Calculated properties

| crystal | space group | system | experimental value | theory | remark | result |
|---|---|---|---|---|---|---|
| Ir8 Sn15 Zn1 | F-43m | - | - | r2SCAN meta-GGA | - | electronic density of states near the Fermi level (within about 0.4 eV) 0.435 states/eV per atom |
| VHfTaC3 | I4mm | (100) surface, 6.3 Å film | - | r²SCAN+rVV10 | - | E_surf 3.58 J/m2 |
| ordered Sb2PTe0.5S1.5 | Cm | - | - | DFT-LDA | doubtful: it includes the strain energy of another functional's geometry | formation enthalpy -0.17 eV atom⁻¹ |
| Cr1 Fe8 Ga3 | P1 | dopants on mutually distant sites | - | GGA-PBEsol | doubtful | electronic density of states near the Fermi level (within about 0.4 eV) 0.923 states/eV per atom; DOS spin polarization near EF -1.18 %; net spin magnetisation per cell 29.59 μ_B; largest on-site spin moment 2.157 μ_B; E_int of the pair (< 0 for attraction) 0.147 eV |
| Al1 Cl6 Rh1 | - | substitutional Ni impurity at the Rh site in a sheet, 1 of 4 replaced | - | r2SCAN meta-GGA | - | net spin magnetisation per cell 1 μ_B; largest on-site spin moment 1.299 μ_B |
| ordered Mg0.25Cd0.5Zn0.25O | Cm | neutral Cd vacancy defect (site 4 of 4), 32-atom supercell, elemental reference states | - | vdW-DF2 | doubtful: it includes the strain energy of another functional's geometry | ΔEf 4.26 eV |
| Mg2PN3 | Cmc21 | - | band gap = 5.0 eV (powder, diffuse reflectance) | HLE16 | - | theoretical widest band gap in the vicinity of the Fermi level 4.669 eV; theoretical energy gap between occupied and unoccupied states 4.669 eV |
| Bi2 In3 Sr2 | C2/m | (1 0 0) slab, 16.8-Å-thick slab | - | GGA-PBEsol | - | electronic density of states near the Fermi level (within about 0.2 eV) 0.464 states/eV per atom |
| Ge1 Mg3 Pt12 | P4/mmm | substitutional Mn impurity at the Mg site (site 1 of 2), 1 of 6 replaced | - | r2SCAN meta-GGA | - | length of lattice vector a 3.928 Å; c 15.68 Å; ⟨d⟩ from the doped site to its 12 NNs 2.762 Å; relative change in volume per atom -0.190 % |
| Ag2 Ge1 In2 O6 | C2/m | (1 1 0) slab, 9.4-Å-thick slab | - | mBEEF | - | conduction band minimum below the vacuum level 4.18 eV |
| Ba2 Cd1 Se3 | Pnma | substitutional In impurity at the Cd site, 1 of 8 replaced | - | PET-MAD-S 1.6+D3(BJ) (machine-learned potential) | - | energy of substitution 0.43 eV |
| CoZnSn | - | (100) film, about 10 Å thick (on the ordered crystal's own axes), with Fe for the outermost Co | - | GGA-PBEsol | - | mean NN distance 2.447 Å; separation of the outermost nuclei along the surface normal 8.783 Å; distance from a substituted site to the nearest host atom in the film 2.397 Å |
| As1 Cu1 Mg1 | P3m1 | - | - | HSE06 hybrid DFT | doubtful: the average over energy may be far from the value at the Fermi level itself, and can even change the other way | electronic density of states near the Fermi level (within about 0.4 eV) 0.086 states/eV per atom |
| In1 Ta3 | Pm-3n | neutral In-on-Ta antisite, simulation box of 32 atoms | - | r²SCAN+SOC | - | electronic density of states near the Fermi level (within about 0.4 eV) 0.969 states/eV per atom |
| Mo1 V6 | R-3 | (11-20) slab, 16.7-Å-thick slab | - | r²SCAN+SOC | - | electron work function 4.16 eV |
| Cl1 Fr2 H1 | R-3m | neutral Cl vacancy defect, simulation box of 28 atoms | - | RS-DDH | - | theoretical widest band gap in the vicinity of the Fermi level 2.801 eV; theoretical energy gap between occupied and unoccupied states 1.831 eV; net spin magnetisation per cell 1 μ_B; largest on-site spin moment 0.017 μ_B |
| Ga1 O5 Sc1 Sr2 | Cm | substitutional Pb impurity at the Ga site, 1 of 4 replaced | - | GW (G0W0@r²SCAN) | - | theoretical widest band gap in the vicinity of the Fermi level 2.067 eV; theoretical energy gap between occupied and unoccupied states 1.788 eV |
| Nb12 Ta1 V1 Zr2 | Imm2 | - | - | GGA-PBEsol | - | bulk modulus 167 GPa |
| Al4 Nb11 Re1 | P1 | dopant pair: middle | - | HSE06 hybrid DFT | doubtful: it includes the strain energy of another functional's geometry | E_int of the pair (< 0 for attraction) 0.036 eV |
| Cs2 H4 Pd1 | P42/mnm | (1 0 0) slab, 9.2-Å-thick slab | - | WC | - | valence band maximum below the vacuum level 4.04 eV |
| Co5 Se8 | F-43m | - | - | r2SCAN meta-GGA | - | length of lattice vector a 9.810 Å; ρ 6.519 g/cm³; mean NN distance 2.293 Å; shortest nearest-neighbor distance 2.247 Å |
| Br6 Fr2 Pd1 | Fm-3m | substitutional Co impurity at the Pd site, 1 of 4 replaced | - | r2SCAN meta-GGA | - | net spin magnetisation per cell 1 μ_B |
| Al3 Cu2 | P-3m1 | substitutional Zn impurity at the Cu site, 1 of 12 replaced | - | r2SCAN meta-GGA | - | energy of substitution 1.15 eV |
| BaNb4O6 | P4/mmm | H substituting for O (6-fold site), 1 in 24 | - | HSE06 hybrid DFT | - | energy of substitution 3.89 eV |
| ordered MgS0.2Te0.4Se0.4 | Cm | - | - | TASK | - | electron effective mass m* 0.43 m0 |
| Sr3NBi | Pm-3m | - | band gap = 0.89 eV (powder, diffuse reflectance) | HSE06 hybrid DFT | - | theoretical widest band gap in the vicinity of the Fermi level 0.938 eV; theoretical energy gap between occupied and unoccupied states 0.938 eV |
| ordered Hf0.5Zr0.5SSe | P2/m | - | - | r²SCAN+D3(BJ) | - | length of lattice vector a 6.414 Å; b-axis lattice constant 3.709 Å; c 12.12 Å |
| Cu2 Ti1 | Fd-3m | substitutional vanadium impurity at the Ti site, 1 of 8 replaced | - | HSE06 hybrid DFT | - | electronic density of states near the Fermi level (within about 0.4 eV) 0.422 states/eV per atom; DOS spin polarization near EF -6.92 %; largest on-site spin moment 2.991 μ_B |
| α-cobalt dicyanamide | - | substitutional Se impurity at the N site (next to 1 C), 1 of 24 replaced | - | r2SCAN meta-GGA | doubtful | energy of substitution 1.86 eV |
| O6 Pb1 Ra1 Te1 | P312 | - | - | PET-MAD-S 1.6 (machine-learned potential) | - | c44 40.40 GPa; Poisson's ratio (Voigt–Reuss–Hill average) 0.290; isotropic aggregate VP 4.224 km s⁻¹; transverse wave speed cT in a polycrystalline solid 2.298 km s⁻¹; Debye temperature (elastic) 295.4 K |
| Cu3 Ti5 | P4/mmm | substitutional Mg impurity at the Ti site (site 2 of 3), 1 of 20 replaced | - | GGA-PBEsol | - | energy of substitution 0.93 eV |
| Ge1 La8 S3 Te4 | R-3m | neutral Te vacancy defect (site 2 of 2), simulation box of 32 atoms | - | r2SCAN meta-GGA | - | mean radial shift ⟨Δr⟩ of the defect's first neighbours (negative if inward) -0.022 Å; maximum change in position of a host atom 0.060 Å |